When Cs2K2ZnP2 (space group R-3m) (-0.75% biaxial strain in the (11-20) plane) is calculated with HSEsol, the calculated band gap is 1.5 eV. When IrCdRbBr4Cl2 (space group C2, monoclinic) (biaxial ε_∥ = +1.2%, (100) plane) is calculated with HSE, the calculated smallest direct gap is 3.368 eV. When ordered Rb2S0.5Se0.5 (space group P4/mmm, tetragonal) (+1% (001) biaxial strain, out-of-plane dimension fixed) is calculated with HSE, the calculated band gap is 2.7 eV. We ran GGA-PBEsol on In3Ni2Sr (space group P6/mmm, hexagonal) (remark: without LO-TO splitting) and found that its top optical phonon is 226 cm-1. We ran AM05 on BNbO4 (space group F-43m, cubic) and found that its volume is 18 Å³/atom. Experiment gives BNbO4 (I41/amd) a volume of 8.81 Å³/atom (diffraction). We ran vdW-DF-cx on ZnCa2Sr3N3Cl3 (space group Cm, monoclinic) and found that its energy of mixing from SrCaNCl and SrZnNCl in the R3m structure is -39.02 meV/atom. When W2CrV3 (space group Amm2, orthorhombic) is calculated with r²SCAN (remark: doubtful: the reference from which the result counts may be unsound), the energy of formation is 0.0 eV/atom. We ran r2SCAN+D3(BJ) on Ca2SCl2 (space group R-3m, rhombohedral) (remark: without LO-TO splitting) and found that its top optical phonon is 299 cm-1. When α-B (+2.4% (0001) biaxial strain, out-of-plane dimension fixed) is calculated with GGA-PBEsol, the energy relative to the unstrained cell is 14.02 meV/atom and the mean in-plane stress, positive in tension is 12.32 GPa. We ran r²SCAN on RuIr3 (space group I4/mmm) and found that its lattice constant a is 3.827 Å, its lattice constant c is 7.656 Å, its density is 20.07 g/cm³, its mean distance to the nearest neighbour is 2.706 Å and its shortest distance from Ru to another atom is 2.706 Å. We ran GGA-PBEsol on NbHfAs (space group P4/nmm, tetragonal) and found that its volume is 18 Å³/atom. When GaTlCs2Se6 (space group Cm, monoclinic) is calculated with PET-OMat-S (machine-learned potential), the volume is 37 Å³/atom. When ordered Sn0.2Ge0.8Se0.8Te0.2 (space group R3m, rhombohedral) (biaxial ε_∥ = -1.5%, (0001) plane) is calculated with GGA-PBEsol (remark: doubtful: it relaxed to a cell whose proportions differ from the given one's by over 8%), the calculated band gap is 0.0 eV. We ran SevenNet-l3i5 (machine-learned potential) on Al2Rh3Fe (space group P4/mmm, tetragonal) (remark: without LO-TO splitting) and found that its top optical phonon is 377 cm-1. We ran r2SCAN-L on NiFe2Mn (space group I4/mmm, tetragonal) (biaxial ε_∥ = +1%, (001) plane) and found that its density of states within about 0.2 eV of the Fermi level is 0.899 states/eV per atom, its mean Fermi velocity is 2.905 10⁵ m/s, its spin polarisation near the Fermi level is -1.38 % and its largest spin moment on one atom is 2.111 μB. When GaRuMg (space group Pmmm, orthorhombic) is calculated with optB88-vdW, the volume is 18 Å³/atom. We ran GGA-PBEsol on LaRhP (space group P-6m2) and found that its calculated band gap is 0.0 eV. Experiment gives LaRhP (I41md) a band gap of 0 eV (a metal, no gap). We ran r²SCAN on ordered Sc0.6Ga0.2Al0.2N (space group R3m, rhombohedral) (under uniaxial strain of +1.5% in the [0001] direction) and found that its lowest optical phonon at the zone centre (negative if imaginary) is 61.32 cm⁻¹, its mean electronic relative permittivity is 5.848, its long-wavelength refractive index (mean over directions) is 2.418 and its birefringence (extraordinary less ordinary index) is -0.062. We ran PET-OMat-S (machine-learned potential) on ZnNiPtZr (space group Imm2, orthorhombic) and found that its volume is 16 Å³/atom. We ran HSE on CsRbLiBi (space group P21/m) and found that its calculated band gap is 1.0 eV. We ran r²SCAN on RhLiRb2Br6 (space group P-3m1, trigonal) (under uniaxial strain of +3% in the [11-20] direction) and found that its lattice constant a is 7.380 Å, its lattice constant c is 6.420 Å, its density is 4.091 g/cm³, its mean distance to the nearest neighbour is 2.746 Å, its longest distance from Rb to its first shell of neighbours is 3.805 Å and its mean transverse strain is -0.602 %. We ran r²SCAN on ordered Ge0.5Si2.5C (space group Pmm2, orthorhombic) (under uniaxial strain of +1.2% in the [100] direction) (remark: without LO-TO splitting) and found that its top optical phonon is 668 cm-1. We ran r²SCAN on ZnAgCuGeS4 (space group I-4, tetragonal) and found that its hole mass (harmonic mean over directions) is 0.380 m_e. We ran HSE06+D3(BJ) on PtPdSe4 (space group P-1) and found that its calculated band gap is 0.0 eV. We ran LDA on RhAu3 (space group Pm-3m) and found that its longitudinal speed of sound in a polycrystal is 3.782 km/s, its transverse speed of sound in a polycrystal is 1.356 km/s and its elastic Debye temperature is 182.0 K. We ran r2SCAN+SOC on ordered BaZn2AlSi0.5Ge0.5 (space group Amm2, orthorhombic) (under uniaxial strain of -2.25% in the [001] direction) and found that its calculated band gap is 0.0 eV. We ran PET-MAD-S 1.6 (machine-learned potential) on RhPtB2 (space group I-4m2, tetragonal) and found that its energy of formation is -0.1 eV/atom. When Cu4Ru (space group I4/mmm, tetragonal) is calculated with r²SCAN, the lattice constant a is 2.541 Å, the lattice constant c is 18.51 Å, the density is 9.871 g/cm³ and the mean distance to the nearest neighbour is 2.531 Å. When ordered Ta1.75Nb0.25Pt (space group I4mm, tetragonal) is calculated with optB88-vdW (remark: doubtful: it includes the strain energy of another functional's geometry), the energy of formation is -0.4 eV/atom. We ran PET-OMat-S+D3(BJ) (machine-learned potential) on In3GaTeSeS2 (space group Cm) and found that its volume is 28 Å³/atom. When RhNiMg4 (space group Cmmm, orthorhombic) is calculated with PET-OMat-S (machine-learned potential) (remark: without LO-TO splitting), the top optical phonon is 305 cm-1. We ran r²SCAN on W2PtCoP4 (space group P-3m1, trigonal) and found that its volume is 14 Å³/atom.